CaSr3Pd [I4mm], on the lattice of BaSr3Pd | r²SCAN+SOC | theoretical band gap 0.00 eV
ZnO$_{2}$ [Pa$\bar{3}$], uniaxial strain ∥ [111]: -1.5% | GGA-PBEsol | theoretical band gap 2.14 eV; vs measured: ZnO2 (Pa-3): band gap = 4.6 eV (nanostructure, optical absorption)
Ag$_{2}$CuNTe$_{4}$ [I$\bar{4}$] | HSEsol | theoretical band gap 0.00 eV
Zn8SeTe7 [Fmm2] | HSE | theoretical band gap 2.16 eV